Calculated properties

Task: estimate the PET-OMat-S (machine-learned potential) result for TiTaSi2 in Pmc21.
Answer: bulk modulus K 174 GPa

Q: What does HSE give for SrAlF6 in Fm-3m (+1.2% biaxial strain in the (001) plane)?
A: The density of states within about 0.2 eV of the Fermi energy is 1.546 states/eV per atom, the energy difference ΔE with respect to the unstrained lattice is 2.063 meV/atom and the direction-averaged in-plane stress σ_ip (positive for tension) is 1.347 GPa.

Task: estimate the GGA-PBEsol result for BaPt3Si2 in P6/mmm.
Answer: density of states within about 0.2 eV of the Fermi energy 0.559 states/eV per atom, G_H 27.69 GPa, E_VRH 78.02 GPa, elastic modulus C11 143.7 GPa, elastic modulus C12 126.0 GPa and elastic modulus C13 141.5 GPa

Task: estimate the PET-OMAD-S (machine-learned potential) result for monoclinic Sr2WO5 in C2/c (+1.2% isotropic strain within the (001) plane).
Answer: highest phonon frequency at q = 0 for the cell used in the calculation 877.0 cm^-1, energy difference ΔE with respect to the unstrained lattice 1.961 meV/atom and direction-averaged in-plane stress σ_ip (positive for tension) 1.735 GPa

Q: What does GAM give for tetragonal Na2TlNbO4 in I-42m (-1% isotropic strain within the (001) plane)?
A: The calculated band-gap energy is 3.38 eV.

Q: What does GGA-PBEsol give for trigonal TlPbGaH6 in P3m1?
A: The formation energy per atom is 0.28 eV per atom.

Task: estimate the PET-OMAD-S+D3(BJ) (machine-learned potential) result for 2H delafossite silver aluminum oxide (ε_[1-100] = +0.75%, uniaxial).
Answer: volume per atom 10.8 Å3/atom
Measurements on unstrained AgAlO2 (P63/mmc) find a volume of 11.09 Å³/atom (diffraction).

Q: What does HISS give for rhombohedral Ta3Mo3Sb2 in R32 (lattice fixed to that of V3Mo3Sb2)?
A: The calculated band-gap energy is 0.00 eV.

Q: What does PBE0+SOC give for rhombohedral Zn2ZrTiO6 in R3?
A: The calculated band-gap energy is 5.68 eV.

Task: estimate the r²SCAN result for tetragonal HfTi2InC in P4/mmm (remark: without LO-TO splitting).
Answer: maximum zone-center phonon frequency (no LO-TO splitting) 617 cm^-1

Q: What does HSE give for tetragonal Y4Fe4BC3 in I4mm?
A: The formation energy per atom is 0.14 eV per atom.

Task: estimate the HSE result for tetragonal Tl3Cd2Cl7 in I4/mmm.
Answer: D_calc 5.017 g/cm^3, mean distance to the closest neighbouring atom 2.773 Å, unit-cell parameter a 5.244 Å, lattice constant c 26.14 Å and avg. 1NN shell distance (Tl site) 3.585 Å

Q: What does HSE give for trigonal Ba3Mg2Cu2As4 in P-3m1?
A: The volume per atom is 26.0 Å3/atom.

Q: What does HSE give for trigonal HfZr2C3 in P3m1 (+1.6% isotropic strain within the (0001) plane)?
A: The ε_zz (z normal to the (0001) plane) is -1.553 %.

Task: estimate the r2SCAN0 result for ScAsS in P4/nmm.
Answer: volume per atom 17.9 Å3/atom

Task: estimate the PET-OMat-S (machine-learned potential) result for CaPdIn5 in P4/mmm.
Answer: bulk modulus K 47 GPa

Q: What does GFN1-xTB (tight binding) give for monoclinic Ag2PbBr4 in C2/m (-0.75% isotropic strain within the (010) plane) (remark: doubtful: it relaxed to a cell whose proportions differ from the given one's by over 8%)?
A: The volume per atom is 30.0 Å3/atom.

Q: What does GGA-PBEsol give for zinc-blende CdTe in F-43m (+3.38% shear strain between [001] and [110])?
A: The energy difference ΔE with respect to the unstrained lattice is 2.416 meV/atom and the shear stress is 0.670 GPa.

Task: estimate the r²SCAN result for 4H-Ag in P63/mmc (remark: without LO-TO splitting).
Answer: maximum zone-center phonon frequency (no LO-TO splitting) 168 cm^-1

Q: What does r²SCAN give for orthorhombic NbVMo2 in Imm2?
A: The density of states within about 0.2 eV of the Fermi energy is 0.648 states/eV per atom, the average Fermi velocity is 5.528 10⁵ m/s, the Drude ħω_p (rms average over x, y and z) is 6.611 eV and the product of resistivity and electron mean free path, averaged over directions is 7.802 10⁻¹⁶ Ω m².

Q: What does r²SCAN give for trigonal CsCaLaCl6 in P312 (remark: without LO-TO splitting)?
A: The maximum zone-center phonon frequency (no LO-TO splitting) is 247 cm^-1.

Task: estimate the N12 result for Sr3Sc2O5Te in P4/mmm.
Answer: formation energy per atom -2.84 eV per atom

Task: estimate the GW (G0W0 from HSE06) result for chalcopyrite copper gallium disulfide (-1.5% isotropic strain within the (001) plane).
Answer: calculated smallest direct gap 2.164 eV
In the lab, unstrained CuGaS2 (chalcopyrite, I-42d) shows a band gap of 2.43 eV (300 K).

Q: What does GGA-PBEsol give for tetragonal Cr2Zn in I4/mmm (lattice fixed to that of Cr2Al)?
A: The lowest optical phonon frequency at Γ (imaginary shown as negative) is -61.58 cm^-1.